{"compound": "CaZn3", "space_group": "Cmcm", "system": "(132) surface", "method": "r²SCAN", "surface energy [J/m²]": 0.86}
{"compound": "Gd8Lu7YO24", "space_group": "P-1, No. 2", "method": "r²SCAN", "V/N [A^3/atom]": 13.8}
{"compound": "Ag2HgSnTe2S2", "space_group": "P1, No. 1", "method": "r2SCAN+rVV10", "shear modulus G [GPa]": 12, "elastic modulus [GPa]": 34}
{"compound": "Dy2Ni2Cu", "space_group": "Immm, No. 71", "system": "(112) slab, no spin", "method": "r²SCAN", "E_vac − EF [eV]": 3.35}
{"compound": "Magnéli phase V9O17", "method": "r2SCAN+U", "ΔG(*OH) [eV]": 0.29, "OER overpotential [V]": 1.04, "free energy change from *OH to *O [eV]": 0.58}
{"compound": "tetragonal PdS", "system": "substitutional In on the Pd site (In_Pd)", "method": "the study of a defect (r2SCAN, against HSE06's band edges)", "energy of formation of the defect with the Fermi energy at the gap centre, in the growth limit that favours it [eV]": -0.23}
{"compound": "Y2O3", "space_group": "R-3, No. 148", "method": "HSE", "calculated bandgap [eV]": 5.72, "measured": "Y2O3 (Ia-3): band gap = 5.6 eV (approximate value)"}
{"compound": "O3-type NaCrS2", "space_group": "R-3m", "method": "r2SCAN+rVV10", "shear modulus G [GPa]": 45, "elastic modulus [GPa]": 111}
{"compound": "La2Ru2Sn", "space_group": "C2/c", "method": "r²SCAN", "magnetic moment [μ_B/atom]": 0.00}
{"compound": "SmPt4Al6", "space_group": "P-6m2, No. 187", "system": "(50-52) slab", "method": "r²SCAN", "surface energy [J/m²]": 1.52}
{"compound": "NpRu6Ga5", "space_group": "Cmmm, No. 65", "method": "r²SCAN", "remark": "73% if the elements aren't told apart", "fraction of the Wulff shape covered by the predominant {hkl} family [%]": 50}
{"compound": "Mo2Zn9Ga3", "space_group": "P-3m1, No. 164", "method": "r2SCAN+rVV10", "remark": "with most of the surface rearranged", "Wulff shape elongation": 1.08, "flatness of the equilibrium crystal habit": 1, "fraction of the Wulff shape covered by the predominant {hkl} family [%]": 46, "average surface energy of the equilibrium crystal shape [J/m²]": 1.60, "5 nm particle formation energy [eV per atom]": 0.084, "sphericity of the Wulff shape": 0.94}
{"compound": "GdPtIn2", "space_group": "Cmcm, No. 63", "method": "r²SCAN", "remark": "the magnetic order is undecided", "magnetic moment [μ_B/atom]": 1.82}
{"compound": "dehydroxylated pyrophyllite (Al2Si4O11)", "method": "r2SCAN+rVV10", "lowest Γ-point optical vibrational wavenumber [cm-1]": 79, "highest zone-centre vibrational frequency including the LO shift [cm-1]": 1253}
{"compound": "Fe(N2H5)2(SO4)2", "space_group": "P-1, No. 2", "method": "r2SCAN+rVV10", "V/N [A^3/atom]": 8.5, "measured": "volume = 8.78 Å³/atom (120 K, diffraction)"}
{"compound": "La8Ge5Bi", "space_group": "I-4, No. 82", "method": "GGA-PBEsol", "V/N [A^3/atom]": 28.8}
{"compound": "La2MgTiO6", "space_group": "P21/c, No. 14", "system": "(010) slab", "method": "band alignment (HSE06, as a correction to r2SCAN)", "HSE06 conduction band offset relative to GaN [eV]": 1.01, "hole barrier height Φh from GaN (HSE06) [eV]": 0.80, "limiting band-offset barrier for carriers from GaN at the most stable face (HSE06) [eV]": 0.80}
{"compound": "cubic perovskite SrNbO3", "system": "neutral O-site vacancy (V_O)", "method": "r²SCAN", "M_tot(with vacancy) − M_tot(pristine) [Bohr magnetons]": 2.15}
{"compound": "Sr3Ni2In3", "space_group": "C2/m, No. 12", "method": "r²SCAN", "V/N [A^3/atom]": 27.1}
{"compound": "La3AlC3", "space_group": "Pnma, No. 62", "method": "r2SCAN+D4", "calculated density [g/cm3]": 6.20, "formation energy ΔEcp relative to the most competing phases [meV/atom]": 171, "Fermi-level density of states [per eV per atom]": 0.08}
{"compound": "Ra2AuScO4", "space_group": "P4/mmm, No. 123", "method": "r²SCAN", "E_form [eV per atom]": -2.68}
{"compound": "ZrRuTe", "space_group": "F-43m", "method": "r²SCAN", "shear modulus G [GPa]": 67, "elastic modulus [GPa]": 174}
{"compound": "K2SnSe2", "space_group": "P21/c, No. 14", "system": "substitutional Li on the Sn site (Li_Sn)", "method": "r2SCAN+rVV10, against HSE06's band edges", "acceptor level above the VBM [eV]": 0.74, "deepest defect level measured from the nearest band edge [eV]": 0.74}
{"compound": "CeCu4Al", "space_group": "Cmmm, No. 65", "method": "r²SCAN", "E_form [eV per atom]": -0.27}
{"compound": "NiSeO4·H2O", "space_group": "C2/c, No. 15", "method": "r2SCAN+U", "shear modulus G [GPa]": 30, "elastic modulus [GPa]": 76}
{"compound": "Nb4CoSi", "space_group": "P4/mcc, No. 124", "system": "(101) slab, no spin", "method": "r²SCAN", "E_vac − EF [eV]": 4.09}
{"compound": "ZnAl4S7", "space_group": "Pmn21, No. 31", "system": "native Zn interstitial (Zn_i)", "method": "the study of a defect in DD-RSH-CAM (on r2SCAN+rVV10's structures)", "EC − ED (DD-RSH-CAM) [eV]": 2.92, "distance of the deepest charge transition level from the closer band edge, calculated with DD-RSH-CAM [eV]": 2.27}
{"compound": "Fe5Al3Ge2", "space_group": "Cmcm, No. 63", "method": "r²SCAN", "magnetic moment [μ_B/atom]": 0.00}
{"compound": "Y2Ni15Cu2", "space_group": "R-3m", "system": "(11-20) surface", "method": "r²SCAN", "surface energy [J/m²]": 2.06}
{"compound": "SrYPd2", "space_group": "P4/mmm", "system": "neutral Sr vacancy, Sr-rich", "method": "r2SCAN+rVV10", "ΔEf [eV]": 1.35}
{"compound": "CaBiCrO5", "space_group": "Pbca, No. 61", "method": "r²SCAN", "E_form [eV per atom]": -2.19}
{"compound": "NaPb3Cl7", "space_group": "Cmcm", "system": "(110) surface", "method": "band alignment in G0W0 (on r2SCAN's bands)", "remark": "from the mean of two faces 0.4 eV apart; about 0.8 eV less on a face of like energy; the crystal distorts in a learned potential", "ionisation energy of the most stable surface (G₀W₀) [eV]": 8.48, "E_vac − E_CBM (G_0W_0) [eV]": 3.07}